DFT results

Compound  Symmetry  Case  observed  Method  Remark  Result
HfRhCoGa  F-43m  -  -  DFT-PBEsol  -  lattice constant a 6.101 Å; density 11.99 g/cm³; mean distance to the nearest neighbour 2.642 Å; shortest distance between two atoms 2.642 Å
Mg2CuInS4  I-42m  Cd_Cu, 1 of 4 replaced  -  DFT-r2SCAN  -  lattice constant a 5.685 Å; lattice constant c 11.22 Å; mean distance from the doped site to its 4 nearest neighbours 2.544 Å; change in volume per atom 3.273 %
tetragonal yttrium disilicide  -  Ti_Y, 1 of 10 replaced  -  DFT-r2SCAN  -  lattice constant a 3.907 Å; lattice constant c 14.83 Å; mean distance from the doped site to its 12 nearest neighbours 3.038 Å; change in volume per atom -1.636 %
RbMnO2  P-1  -  -  DFT-HSE06  not the ground state  lattice constant a 6.559 Å; lattice constant b 7.835 Å; lattice constant c 8.482 Å
MoCo4Pt  F-43m  -  -  DFT-PBEsol  -  lattice constant a 6.524 Å
L21 Co2MnGa  -  Al_Mn, 1 of 8 replaced  -  DFT-PBEsol  -  lattice constant a 5.637 Å; mean distance from the doped site to its 8 nearest neighbours 2.448 Å; change in volume per atom 0.220 %
SrRh2SiGe  I4mm  -  -  DFT-r2SCAN  -  lattice constant a 4.151 Å; lattice constant c 10.75 Å
MgZnO2  Cmmm  F_O (site 3 of 4), 1 of 12 replaced  -  DFT-r2SCAN  -  lattice constant a 4.241 Å; lattice constant b 12.99 Å; lattice constant c 4.288 Å; mean distance from the doped site to its 6 nearest neighbours 2.247 Å; change in volume per atom 3.444 %
MgZn3Se2Te2  Pmm2  -  -  DFT-HSE06  -  lattice constant a 4.226 Å; lattice constant b 4.245 Å; lattice constant c 11.98 Å; density 4.897 g/cm³; mean distance to the nearest neighbour 2.564 Å; mean distance from Se to its 4 nearest neighbours 2.526 Å
Hf8C4N  R-3m  Si substituting for C (site 1 of 2), 1 in 8  -  DFT-r2SCAN  -  lattice constant a 6.651 Å; lattice constant c 15.90 Å; mean distance from the doped site to its 6 nearest neighbours 2.486 Å; change in volume per atom 4.196 %
Bi5Se8  F-43m  P substituting for Se (4-fold site), 3.12% P  -  DFT-r2SCAN  -  lattice constant a 12.04 Å; mean distance from the doped site to its 4 nearest neighbours 2.823 Å; change in volume per atom -0.857 %
Hg6SSe5  P1  Br_Se (site 5 of 5), 1 of 10 replaced  -  DFT-r2SCAN  -  lattice constant a 4.375 Å; lattice constant b 7.597 Å; lattice constant c 11.57 Å; mean distance from the doped site to its 4 nearest neighbours 3.016 Å; change in volume per atom 2.416 %
La2Pt3SnSi4  C222  -  -  DFT-r2SCAN  -  lattice constant a 6.119 Å; lattice constant b 6.141 Å; lattice constant c 10.19 Å
YAu5  F-43m  Ni_Au (6-fold site), x_Ni = 5%  -  DFT-r2SCAN  -  lattice constant a 7.714 Å; mean distance from the doped site to its 6 nearest neighbours 2.593 Å; change in volume per atom -1.714 %
monoclinic hafnium dioxide  P21/c  -  a = 5.116, b = 5.172, c = 5.295 Å (on the paper's own axes), density 10.108 g/cm³ (monoclinic, baddeleyite type, 298 K, X-ray density)  DFT-HSE06  -  lattice constant a 5.127 Å; lattice constant b 5.175 Å; lattice constant c 5.301 Å; density 10.08 g/cm³; mean distance to the nearest neighbour 2.075 Å; β of the conventional cell 99.56 °
FrCuCl3  C2/c  -  -  DFT-r2SCAN  -  lattice constant a 7.423 Å; lattice constant b 12.54 Å; lattice constant c 6.185 Å